Simulation summary

crystal  symmetry  case  theory  remark  result  measured
ordered Hg₀.₂Cd₀.₈S₀.₂Se₀.₈  R3m  -  DFT-HSE06  -  volume 28.4 Å³/atom  -
double perovskite strontium aluminum tantalate  -  uniaxial strain ε = -1.2% along [001]  DFT-HSE06  -  lowest optical phonon at the zone centre (negative if imaginary) 22.66 cm⁻¹  -
WAlO₄  Cmmm  -  DFT-PBEsol  -  volume 9.9 Å³/atom  WAlO4 (C2/m): volume = 9.78 Å³/atom (diffraction)
YAlO2S  P4mm  -  DFT (LDA)  doubtful  hole mass (harmonic mean over directions) 0.769 m_e  -
Rb₂K₂CdBi₂  R-3m  -  TASK  -  hole mass (harmonic mean over directions) 1.767 m_e  -
ScCdAu4  F-43m  -  DFT-HSE06  -  computed band gap 0.00 eV  -
Ga3NAs2  P3m1  -  revTPSS  -  volume 18.8 Å³/atom  -
InB₂P₂Sb  P3m1  -  PET-OMat-S (machine-learned potential)  -  lowest optical phonon at the zone centre (negative if imaginary) 79.56 cm⁻¹  -
ScPtNiCu  Pmmm  -  DFT-HSE06  -  energy of formation -0.71 eV/atom  -
ScHfZr₃  Cm  (001) in-plane biaxial strain of +0.8%  PET-OMat-S (machine-learned potential)  without LO-TO splitting  top optical phonon 182 cm-1  -
Ti₆GaSn₂  P-62m  -  AM05  -  density of states within about 0.2 eV of the Fermi level 0.822 states/eV per atom  -
MgCd₂Sn  P4/mmm  at the lattice parameters of MgAg₂Sn  DFT-PBEsol  -  resistivity times mean free path, ρλ (in the basal plane) 8.367 10⁻¹⁶ Ω m²; resistivity times mean free path, ρλ (along c) 7.628 10⁻¹⁶ Ω m²  -
TaP (tantalum phosphide)  I4₁md  uniaxial strain ε = -2.4% along [001]  vdW-DF2  -  lowest optical phonon at the zone centre (negative if imaginary) 127.2 cm⁻¹  -
RuGa₂  Fddd  (100) in-plane biaxial strain of -2%  DFT-HSE06  -  computed smallest direct gap 1.596 eV; energy relative to the unstrained cell 14.49 meV/atom; mean in-plane stress, positive in tension -8.613 GPa  -
ordered Hg₀.₄Zn₀.₆Se₀.₈Te₀.₂  R3m  (0001) in-plane biaxial strain of +1%  SevenNet-l3i5+D3(BJ) (machine-learned potential)  -  lowest optical phonon at the zone centre (negative if imaginary) 16.85 cm⁻¹  -
FeNi₂Ge  Fm-3m  -  optB88-vdW  -  net moment 0.80 μB/atom  -